Compound  Symmetry  System  measured  Method  Remark  Result
mercury gallium telluride (HgGaTe2)  R-3m  -  -  PBEsol  -  softest optical mode frequency at q = 0 (negative if unstable) 61.20 cm-1
lithium gallium iridium oxide (LiGaIr4O8)  F-43m  -  -  PBE  doubtful: the gap is so narrow that the bands may be inverted  hole conductivity effective mass (directional harmonic mean) 2.636 m_0
briartite (FeCu2GeS4)  -  -1.6% uniaxial strain parallel to [001]  -  PBE  not the ground state  net magnetization 0.5 Bohr magnetons per atom
Pt-Cu compound PtCu6  R-3m  at 5 GPa  -  r²SCAN  -  volume strain ε_V -2.654 %
3C-SiC  F-43m  -3% uniaxial strain along [110]  unstrained SiC (F-43m): volume = 10.35 Å³/atom (diffraction)  Vashishta (force field)  -  average volume per atom 10 Å^3/atom
CuAu-I ordered In0.5Ga0.5As  -  -  -  PET-MAD-S 1.6 (machine-learned potential)  -  average volume per atom 26 Å^3/atom
Ca3ZnF8  Cmmm  -2.4% biaxial strain in the (100) plane  -  PBE+U  doubtful: it includes the strain energy of another functional's geometry  E_strain 17.71 meV/atom
ZrNbN2  P4/mmm  +2.4% biaxial strain in the (001) plane  -  PW91  doubtful  E_strain 22.89 meV/atom
sodium lithium manganese oxide (NaLiMnO3)  Fdd2  -  -  r²SCAN  -  maximum local spin moment 2.950 μ_B
Li-Cd compound Li3Cd  Fm-3m  +1.5% [111] uniaxial strain, lateral dimensions fixed  -  PET-OMAD-S (machine-learned potential)  -  E_strain 0.576 meV/atom; axial stress under uniaxial loading (tensile positive) 0.700 GPa
2H-GaCuO2  P6_3/mmc  +2% (0001) biaxial strain, out-of-plane dimension fixed  unstrained GaCuO2 (Pna21): band gap = 1.47 eV (powder, diffuse reflectance absorption edge)  HSE06+D3(BJ)-ATM  -  calculated minimum direct energy gap 3.273 eV
Ge2Y2Te5  P-3m1  -  -  r²SCAN  doubtful: it includes the strain energy of another functional's geometry  E_f -0.9 eV/atom
ordered Si0.5Ge0.5  Ama2  +2% uniaxial strain parallel to [010]  -  Tersoff (force field)  -  E_strain 2.800 meV/atom; axial stress under uniaxial loading (tensile positive) 2.129 GPa
cadmium mercury zinc sulfide (CdHgZn2S4)  Cm  ε_biax = -1% in the (100) plane  -  PBE  -  hole conductivity effective mass (directional harmonic mean) 0.294 m_0
ZnPbSSe  P3m1  -  -  PBE+D3(BJ)  doubtful: the gap is so narrow that the bands may be inverted  conduction-band effective mass 0.11 m_0
lautite (CuAsS)  Pnma  +2% biaxial strain in the (001) plane, other dimensions held  -  r²SCAN  -  average DOS within approximately ±0.4 eV of the Fermi level 0.080 states/eV per atom; E_strain 7.234 meV/atom; direction-averaged in-plane stress σ_ip (positive for tension) 3.057 GPa
MgCu2  I4/mmm  +3% uniaxial strain along [100]  unstrained MgCu2 (Fd-3m): volume = 14.42 Å³/atom (diffraction)  PBE  -  average volume per atom 14 Å^3/atom
copper zinc chloride (CuZnCl4)  P-4m2  ε_biax = -0.75% in the (001) plane  -  PBE+D3(BJ)  -  average volume per atom 23 Å^3/atom
Li-Rh-Ga compound Li2RhGa  F-43m  -  -  PBE  without LO-TO splitting  highest Γ-point phonon frequency 425 cm-1
zirconium molybdenum silicide (ZrMoSi4)  P2  ε_biax = +0.8% in the (010) plane  -  PBEsol  -  average DOS within approximately ±0.4 eV of the Fermi level 0.291 states/eV per atom; E_strain 2.106 meV/atom; direction-averaged in-plane stress σ_ip (positive for tension) 2.958 GPa
scandium copper aluminum oxide (ScCu2AlO4)  C2/m  -  -  SevenNet-0+D3(BJ) (machine-learned potential)  -  E_f -2.2 eV/atom
strontium tin sulfide (SrSnS2)  P2_1/c  -  -  PET-OMat-S (machine-learned potential)  -  Debye temperature from elastic constants 230.4 K
lead cadmium sulfide (Pb3CdS4)  Pmmm  ε_biax = +2% in the (001) plane  -  r²SCAN  -  calculated band gap 0.4 eV
Al3PAs2  Imm2  -  -  PBEsol+D3(BJ)  -  average volume per atom 22 Å^3/atom